With r2SCAN+D3(BJ)-ATM, we obtain for ordered GaSb0.75As0.25 (space group Cm, No. 8) a volume of 26.9 Å³ per atom. As measured, CN (Pbca) has a refractive index of 1.462 (film, at 670 nm, 100 K, two-laser interferometry). Calculations on CN (space group Pnnm) with DFT-r2SCAN yield a lowest optical phonon at the zone centre (negative if imaginary) of 297.4 cm⁻¹, a mean electronic relative permittivity of 5.051 and a long-wavelength refractive index (mean over directions) of 2.248. With DFT-PBEsol, we obtain for Al2Ni (space group Immm, No. 71) a density of states within about 0.4 eV of the Fermi level of 0.333 states/eV per atom and a highest zone-centre vibration of the computed cell of 416.2 cm⁻¹. Calculations on BrCs2INa2Se (space group I4mm, No. 107) with DFT-PBEsol yield a lowest optical phonon at the zone centre (negative if imaginary) of 16.23 cm⁻¹, a mean electronic relative permittivity of 2.908, a long-wavelength refractive index (mean over directions) of 1.705 and a birefringence (extraordinary less ordinary index) of -0.004. Calculations on B2PSb (space group P-4m2, No. 115) (+2.25% shear, axes [110] and [001]) with PET-MAD-S 1.6 (machine-learned potential) yield an energy relative to the unstrained cell of 3.149 meV/atom and a shear stress of 3.017 GPa. Calculations on Fe2Mn2Ni (space group I4mm, No. 107) (ε_[001] = +1%, uniaxial) with DFT-r2SCAN yield a net magnetic moment of 2.81 μB per atom. With DFT-PBEsol, we obtain for AlAs2Ga2InSb2 (space group Cm, No. 8) (ε_[001] = -1%, uniaxial) a volume of 26.8 Å³ per atom. Calculations on CuHf2As3 (space group P-4m2) (on the lattice of CuHf2Sb3) with DFT-r2SCAN yield a lowest optical phonon at the zone centre (negative if imaginary) of 39.10 cm⁻¹.